Calculated properties

Mg4HfN4 (space group P-3m1) / DFT-r2SCAN / computed band gap 0.00 eV
1T-germanium disulfide / DD-r2SCANH with spin-orbit coupling / computed band gap 1.50 eV; vs observed: GeS2 (phase not stated): band gap 3.4 eV
TlGaF6 (space group R-3) / DD-r2SCANH with spin-orbit coupling / computed band gap 7.68 eV
Ca2Ge3O8 (space group R-3m) / DFT-HSE06 / computed band gap 4.58 eV
HgCdBe2Te4 (space group I-42m) / DD-r2SCANH with spin-orbit coupling / computed band gap 1.57 eV
Rb2Tl2HgMn5Te8 (space group P21212) / DFT-HSE06 / computed band gap 1.84 eV
K7Na2LiTe (space group P-6m2) / DFT-r2SCAN / computed band gap 0.00 eV
NaAl3O6H2 (space group R-3m) / DFT-HSE06 / computed band gap 7.26 eV
In4AsP3 (space group I-42m) / DFT-HSE06 / computed band gap 1.16 eV
kesterite-type Ag2ZnGeS4 / DD-r2SCANH with spin-orbit coupling / computed band gap 2.44 eV; vs observed: Ag2ZnGeS4 (tetragonal, I-42m): band gap 2.5 eV
Tl2MgF4 (space group I4/mmm) / rev-vdW-DF2 / computed band gap 3.64 eV
InSi2P (space group P21) / DD-r2SCANH with spin-orbit coupling / computed band gap 1.34 eV
CsKPdC2 (space group C2/m) / DFT-HSE06 / computed band gap 2.40 eV
In2SiTe (space group I-42d) / DFT-HSE06 / computed band gap 1.03 eV
Ga3Al5O12 (space group R-3), no spin / DFT-HSE06 / computed band gap 5.98 eV
AgBiHg2Ti4O12 (space group Immm) / DD-RSH-CAM with spin-orbit coupling / computed band gap 2.80 eV
LaP3N6 (space group Pbca) / DFT-HSE06 / computed band gap 4.68 eV
Mg11SnAs8 (space group P-3m1) / DFT-HSE06 / computed band gap 1.17 eV
RbXeF5 (space group Pnma) / r2SCAN+rVV10 / computed band gap 3.84 eV
CdZnSe2 (space group I-42d) / DFT-HSE06 / computed band gap 1.83 eV; vs observed: CdZnSe2 (alloy, F-43m): band gap 2.1 eV (experimental value quoted from Adachi's 2009 compilation)
(S4)(S6)(As4O6)2 (space group Cm) / evGW0 / computed band gap 2.82 eV
AlVO4 (aluminum vanadate) (space group I41md) / DFT-HSE06 / computed band gap 2.12 eV
Pd2HfS6 (space group P-3m1) / DFT-HSE06 / computed band gap 0.57 eV
LiZrTe2 (space group P-3m1) / r2SCAN+D4 / computed band gap 0.00 eV